- RbAgCu2H4 in F-43m: GGA-PBEsol formation energy 0.2 eV/atom
- CrPt6Au in P4/mmm, no spin: WC (remark: doubtful: it includes the strain energy of another functional's geometry) energy referenced to the state obtained from a ferromagnetic (FM) initial guess 375.9 meV per Cr atom
- YLuAu2In4 in Amm2: HSE06 formation energy -0.6 eV/atom
- Mn3Fe3Co2Pt2 in P4mm, on the lattice of Mn3Fe3Co2Ni2: GGA-PBEsol (remark: doubtful) D(E) averaged from about 0.2 eV below to about 0.2 eV above EF 1.271 states/eV per atom, spin polarization around the Fermi energy 17.86 %, maximum atom-resolved spin moment 2.053 Bohr magnetons
- Ba2LaNbO6 in C2/m: SevenNet-l3i5+D3(BJ) (machine-learned potential) G_VRH 42.68 GPa, polycrystalline Young's modulus (Hill) 114.8 GPa, νH 0.344, longitudinal wave velocity of the polycrystalline aggregate 5.423 km/s, vt (polycrystal) 2.642 km/s, θD^el 348.1 K
- bismuthinite (Bi2S3), uniaxial strain ∥ [001]: -3%, transverse dimensions constant: rev-vdW-DF2 average electron effective mass 0.44 m_0 [measured: Bi2S3 (Pnma): electron mass 0.76 m_e (polycrystal, 3.4e+19 carriers per cm³, 295 K)]
- Hf2O3 in C2/m, +1.5% uniaxial strain along [010]: r2SCAN+SOC D(E) averaged from about 0.2 eV below to about 0.2 eV above EF 0.344 states/eV per atom
- Te in P3121, +1.8% [11-20]/[1-100] shear strain: r²SCAN strain energy Es 0.280 meV per atom, shear stress 0.137 GPa
- SrCuS2 in P4/mmm: MS-B86bl D(E) averaged from about 0.2 eV below to about 0.2 eV above EF 0.275 states/eV per atom, average electron speed at the Fermi level 6.808 10⁵ m/s
- Pb3YTe4 in Cmmm: PET-OMAD-S (machine-learned potential) (remark: doubtful: it relaxed to a cell whose proportions differ from the given one's by over 8%) bulk modulus B 39 GPa
- Ru3Ni2Co2 in R-3m: GGA-PBEsol magnetic moment 0.6 μB/atom
- Cr5W2 in I4/mmm, on the lattice of Nb5W2: r²SCAN mean NN distance 2.795 Å, average first-shell bond length around the Cr site 2.915 Å
- LaCoNb2O7Br in P4/mmm: r2SCAN+SOC magnetic moment 0.3 μB/atom
- Hf3ZrC3N in Amm2: PET-MAD-S 1.6 (machine-learned potential) volume 12 Å^3/atom
- La2GaAl2Sn in P-6m2, P-6m2 order with 62% unlike pairs: PET-MAD-S 1.6 (machine-learned potential) total energy minus that of the P-6m2 configuration in which 25% of pairs are unlike -19.13 meV per atom
- LaMnNP in P4/nmm: GGA-PBEsol D(E) averaged from about 0.2 eV below to about 0.2 eV above EF 0.476 states/eV per atom, spin polarization around the Fermi energy -26.82 %, G_VRH 85.48 GPa, polycrystalline Young's modulus (Hill) 219.5 GPa, C11 270.2 GPa, C12 129.7 GPa
- K2TaRuO6 in Fm-3m: PBEsol+DMFT (remark: not the ground state) long-time d-shell moment in the paramagnet (maximum over sites) 2.232 Bohr magnetons, largest instantaneous d-electron local moment 2.580 Bohr magnetons
- Ta2Al3 in I4/mmm: HSE06 theoretical energy gap 0.0 eV
- Co2PtAl4 in Imm2: SevenNet-l3i5 (machine-learned potential) volume 14 Å^3/atom
- TaRh in P21/m: HSE06 (remark: without LO-TO splitting) highest Γ-point phonon frequency 213 cm-1
- KLi3S2 in R-3m: vdW-DF-C09 θD^el 374.0 K
- Mg2CdGeSe4 in Cm: r²SCAN D(E) averaged from about 0.2 eV below to about 0.2 eV above EF 0.021 states/eV per atom
- CoNi3Cu2 in P3m1, uniaxial strain ∥ [11-20]: +2.4%, transverse dimensions constant: r²SCAN magnetic moment 0.6 μB/atom
- IrCo2Cu2Al in Imm2: r2SCAN+rVV10 (remark: doubtful: the average over energy may be far from the value at the Fermi level itself, and can even change the other way) D(E) averaged from about 0.2 eV below to about 0.2 eV above EF 0.701 states/eV per atom
- ScSi2 in Cmcm, +3% [010]/[100] shear strain: HSE06 theoretical energy gap 0.0 eV
- Co4Cu5 in I4/mmm: SevenNet-0 (machine-learned potential) C44 69.99 GPa, νH 0.377, longitudinal wave velocity of the polycrystalline aggregate 5.179 km/s, vt (polycrystal) 2.304 km/s, θD^el 344.6 K
- Mg2LaTaO6 in R-3: HSE06 volume 13 Å^3/atom
- Sn4Cd4Te3Se5 in Cmm2: PET-OMat-S (machine-learned potential) (remark: doubtful: it includes the strain energy of another functional's geometry) formation energy -0.4 eV/atom
- KInSe in P21/m, fixed KInPo cell: PET-MAD-S 1.6 (machine-learned potential) bulk modulus B 4 GPa
- Cd2Hg3S5 in R3m, -2.4% axial strain in the [1-100] direction: r²SCAN theoretical energy gap 0.3 eV
- Sc6P4SeS in C2, fixed Sc6As4SeS cell: vdW-DF3-opt1 theoretical energy gap 0.0 eV
- V5Si in Cmmm, +2% biaxial strain in the (001) plane: PET-MAD-S 1.6 (machine-learned potential) volume 13 Å^3/atom